formula  space group  system  functional  remark  result  expt.
hexagonal Ru2B3  No. 194  neutral Ru antisite on the B site (6-fold site), 40-atom cell  r2SCAN meta-GGA  -  mean outward relaxation of the nearest neighbours around the defect 0.178 Å; maximum displacement of a host atom from its unrelaxed position 0.179 Å  -
Ga2SeS  P63mc  sheet, 1 layer  r²SCAN+D3(BJ)  -  mean NN distance 2.393 Å; thickness excluding van der Waals radii 4.669 Å; a 3.664 Å  -
tetragonal LuRu2Si2  No. 139  (100)-oriented surface, 8.3 Å film  r2SCAN meta-GGA  -  calculated electronic band gap 0.00 eV  -
orthorhombic HfPtGe2  No. 31  (100)-oriented surface, 5.7 Å film  DFT (PBE)  doubtful: it includes the strain energy of another functional's geometry  surface formation energy 1.28 J/m^2  -
monoclinic PtNiGeSi  No. 11  (010)-oriented surface, 5.3 Å film  DFT (PBEsol)  -  mean NN distance 2.310 Å; slab thickness between the outermost nuclei 3.574 Å; shortest interatomic distance d_min 2.240 Å  -
Co3Pd4  C2/m  -  EAM (force field)  -  V/N 13.4 Å³/atom  -
tetragonal Pb3STe2  No. 139  (100)-oriented surface, 11.1 Å film  DFT (PBEsol)  -  electron affinity χ 4.43 eV  -
monoclinic BiSbSTe2  No. 8  -  r2SCAN meta-GGA  -  formation energy per atom -0.23 eV per atom  -
monoclinic Li2CoTiO4  No. 12  -  DFT (PBE)  -  a 9.898 Å; lattice parameter b 2.942 Å; lattice constant c 5.118 Å; calculated density 4.179 g/cc; mean NN distance 2.027 Å; ∠(a, c) of the conventional cell 100.1 degrees  -
orthorhombic NaScSe2O6  No. 62  -  r2SCAN meta-GGA  -  a 12.77 Å; lattice parameter b 5.506 Å; lattice constant c 8.156 Å  a = 12.807, b = 5.465, c = 8.141 Å (298 K, diffraction, on the paper's own axes)
BaSrSnPbO6  F-43m  -  DFT (PBE)  doubtful: it includes the strain energy of another functional's geometry  mixing energy relative to Ba2SnPbO6 and Sr2SnPbO6 in the Fm-3m structure 3.073 meV/atom  -
CoNiGeSi  P21  -  DFT (PBEsol)  -  a 4.512 Å; lattice parameter b 4.533 Å; lattice constant c 4.524 Å; calculated density 7.837 g/cc; mean NN distance 2.341 Å; ∠(a, c) of the conventional cell 90.79 degrees  -
A15 Cr3Si  -  -  TPSS  -  density of states within about 0.4 eV of the Fermi energy 0.705 states/eV per atom  -
tetragonal GaAl2Sb3  No. 119  Se-for-Sb substitution (next to 4 Al), 1 in 15  SevenNet-0+D3(BJ) (machine-learned potential)  -  substitution energy -1.03 eV  -
TiTaGe2Si2  C2  (100) surface, 4.3 Å film  DFT (PBE)  -  work function φ 4.19 eV  -
rhombohedral Si3C  No. 160  -  r2SCAN meta-GGA  -  density of states within about 0.4 eV of the Fermi energy 0.155 states/eV per atom  -